Calculated properties

When Ac3VN5 [I4/mcm] is calculated with r2SCAN, the formation energy from the elements is -1.36 eV atom⁻¹.
Experimentally, GaLiS2 (orthorhombic Pna21) has a band gap of 4.15 eV (single crystal, optical absorption). When GaLiS₂ [I4̄2d] is calculated with HSE06, the calculated Eg is 4.27 eV.
When CaSrGe [Pnma] is calculated with r²SCAN+rVV10, the B0 is 37 GPa.
When hcp Mg [P63/mmc] (no spin) is calculated with r2SCAN, the formation energy from the elements is 0.00 eV atom⁻¹.
When a substitutional cadmium dopant in cubic diamond (C) is calculated with r²SCAN, against HSE06's band edges, the EC − ED is 3.51 eV, the acceptor ionization energy is 2.71 eV and the energy separation between the deepest defect level and the nearest band edge is 2.60 eV.
We ran r²SCAN+U on a neutral Mn vacancy in SrMn3(PO4)3 [Imma] and found that its net magnetic moment of the vacancy supercell relative to the pristine supercell is 5 μ_B.
When CrAl₁₆Ga₈In₇O₄₈ [C2] is calculated with r2SCAN (remark: the magnetic order is undecided), the highest magnetic moment on any atom is 2.55 μ_B, the magnetisation μ0M is 0.04 T and the ferromagnetic stabilization energy relative to the lowest competing magnetic order is 0.0 meV per magnetic atom.
When Sc₃YP₄ [Cmmm] is calculated with r²SCAN+rVV10, the mass density is 3.66 g cm⁻³, the cohesion energy is 5.63 eV atom⁻¹ and the D(EF) is 0.101 per eV per atom.
When K2MnF6 [Fm-3m] is calculated with r²SCAN+U, the rigidity modulus is 12 GPa and the Young's modulus (Y) is 30 GPa.
In experiments on ZnSnSb2 (I-42d), the density is 5.752 g/cm³ (chalcopyrite, X-ray). When ZnSnSb2 [I-42d] is calculated with r2SCAN, the mass density is 5.63 g cm⁻³, the energy relative to competing phases is -38 meV per atom and the cohesion energy is 2.57 eV atom⁻¹.
We ran r2SCAN on Ba₅Sb₂O₂ [P4/mmm] and found that its mass density is 5.26 g cm⁻³, its energy relative to competing phases is 34 meV per atom and its cohesion energy is 4.29 eV atom⁻¹.
When Au2Bi3Sb [R-3] is calculated with r²SCAN+rVV10, the B0 is 77 GPa.
When WMo7 [Im-3m] is calculated with r2SCAN, the mass density is 11.31 g cm⁻³, the energy relative to competing phases is 5 meV per atom, the cohesion energy is 5.92 eV atom⁻¹ and the D(EF) is 0.51 per eV per atom.
We ran r²SCAN+rVV10 on the (100) surface of CsBiHgTe3 [Cmcm] (atoms: as cut, against: water) and found that its ionisation potential from a semi-local functional is 5.11 eV and its E_vac − E_CBM (semilocal DFT) is 4.34 eV.
We ran r2SCAN on SnCd₄Ag₈Si₃Te₈Se₈ [C2] and found that its electronic dielectric permittivity εel (r2SCAN meta-GGA) is 8.63.
We ran r2SCAN on the (0001) face of La₅Ge₃ [P6₃/mcm] (remark: on the La side of (0001), N next to La, H to Ge and La) and found that its Ea(NH₃* dissociation, r2SCAN) is 0.65 eV and its r2SCAN transition-state energy for NH₃ dissociation is -0.184 eV.